How well do first-principles methods describe C6H4Cl3N (P21)?

Volume: calculated: r2SCAN+rVV10 12.7 Å³/atom | measured: 13.11 Å³/atom (100 K, diffraction)